Calculated properties

compound	space group	method	result	measured
kieserite-type CoSO4·H2O	-	DFT (PBE)	energy of formation -1.1 eV/atom	formation enthalpy = -1.381 eV/atom (298.15 K, compiled experimental value)
rhodium monotelluride (RhTe)	P63/mmc	DFT (PBE)	energy of formation -0.3 eV/atom	-
niobium pentaiodide (NbI5)	P-1	HSE06 hybrid DFT	calculated least direct gap 1.50 eV	-
Li6NH3	R-3	DFT (PBE)	calculated band gap 1.6 eV	-
YMnFeO4	C2/m	r2SCAN meta-GGA	volume 13 Å³/atom	-
TlAgBaS2	P-3m1	a learned potential, which relaxed it where DFT didn't	volume, as a learned potential alone relaxes it 27.30 Å³ per atom; formation energy, as a learned potential alone relaxes it -1.096 eV per atom; energy above rivals, as a learned potential alone relaxes it 27 meV per atom	-
Ti2MnCo3Sb3	Imm2	DFT (PBE)	largest atomic moment 3.31 μB; magnetisation 0.23 T; size of the spin polarisation at Fermi level 100 %; lead of parallel spins over the best other order 7 meV per magnetic atom	-
MnHfO4	P2/c	r²SCAN+rVV10	volume 10 Å³/atom	-
Rb2HgO2	I4/mmm	DFT (PBE)	density 5.19 g/cm³; cohesive energy 2.64 eV/atom	-
Ta2OsIr	I4/mmm	r2SCAN meta-GGA	net moment 0.0 μB/atom	-
GdRhSi	Pnma	r2SCAN meta-GGA	calculated band gap 0.0 eV	-
La3NdFe4O12	Pm	r²SCAN linear response, mean field	mean-field Néel temperature by linear response 893 K	-